Computed values

* ScNiSi₃ in Cmmm, element: Ni: r2SCAN, harmonic RMS displacement of Ni along one axis at 298 K (r2SCAN) 0.065 angstrom
* BaSrAs₂ in P6̄2m: DFT-HSE06 theoretical direct band gap 1.29 eV
* Cs₂ZrSeCl₄ in P4mm: PBE0 heat of formation -2.03 eV atom⁻¹
* NaMg₃SiAs in P4/nmm: DFT-HSE06 theoretical direct band gap 1.10 eV, mass per unit volume 2.48 g/cc, energy above the lowest-energy combination of other phases 0 meV/atom
* digold sulfide (Au₂S) in Pn3̄m: r2SCAN+rVV10 mean atomic volume 24.1 Å³/atom [lab value: volume 21.09 Å³/atom (diffraction)]
* IrPt₃B₂ in Pm: DFT-r2SCAN mean atomic volume 12.8 Å³/atom
* CaNi₂Al₃ in P6/mmm: r2SCAN+rVV10 net spin moment 0.00 μ_B/atom
* MgMoF₆ in R3̄: r2SCAN+U mean atomic volume 13.3 Å³/atom
* Cs₃HgBr₅ in I4/mcm: r2SCAN+rVV10 εs 7.3
* Nb₄CuSn₂B in I4/mcm: DFT-r2SCAN heat of formation -0.31 eV atom⁻¹
* Na2S in P63mc: r2SCAN+rVV10 net spin moment 0.00 μ_B/atom
* PbPd(CO₃)₂ in P1̄: DFT-r2SCAN heat of formation -1.23 eV atom⁻¹